| Formula | Space group | Theory | Volume [Å³/atom] | observed |
|---|---|---|---|---|
| diamond cubic Sn | - | DFT (PBEsol) | 34.9 | volume 34.19 Å³/atom (diffraction) |
| TiCoSi | Pnma | MACE-MPA-0 (machine-learned potential) | 13.1 | - |
| TiAg | P4/nmm | SevenNet-0 (machine-learned potential) | 17.5 | TiAg (P4/mmm): volume 17.17 Å³/atom (diffraction) |
| V2Pt5NiSi8 | Pm | DFT (PBEsol) | 14.2 | - |
| InGaN2 | Cm | DFT (PBEsol) | 13.3 | - |
| TiSiO4 | Cmmm | DFT (PBEsol) | 9.2 | - |
| InMo7 | Im-3m | DFT (PBE) | 16.3 | - |
| TiO2 | Pnma | DFT (PBEsol) | 16.5 | TiO2 (P42/mnm): volume 10.39 Å³/atom (diffraction) |
| ScAl4InN6 | C2/m | r2SCAN meta-GGA | 9.6 | - |
| TiVSnS6 | Cm | PBE+D3(BJ) | 19.0 | - |
| SrCaF4 | P4/mmm | PET-MAD-S 1.6+D3(BJ) (machine-learned potential) | 14.7 | - |
| Co3Si | P63/mmc | DFT (PBEsol) | 10.1 | - |
| AlGaNP | P3m1 | PET-OMAD-S (machine-learned potential) | 15.4 | - |
| rock-salt MgSe | Fm-3m | DFT (PBEsol) | 20.2 | - |
| α-Co | - | DFT (PBE) | 10.9 | volume 11.07 Å³/atom (diffraction) |
| Ag2Cd | P63/mmc | PBE+D4 | 19.4 | - |
| zinc-blende SiGe | - | DFT-LDA | 20.6 | - |
| tetragonal SrHfO3 | I4/mcm | MACE-MPA-0 (machine-learned potential) | 13.9 | - |
| HfSi2N4 | R3m | PET-MAD-S 1.6 (machine-learned potential) | 10.0 | - |
| In2Al3GaSb2As4 | C2 | DFT (PBEsol) | 26.5 | - |
| Mg3Zn2CdO6 | Pm | BLYP | 13.3 | - |
| Sn3PbS4 | Pm-3m | DFT (PBEsol) | 24.0 | - |
| CdHfO3 | C2/m | revPBE | 14.6 | - |
| BaI2 | Pnma | DFT-LDA | 38.5 | volume 42.18 Å³/atom (diffraction) |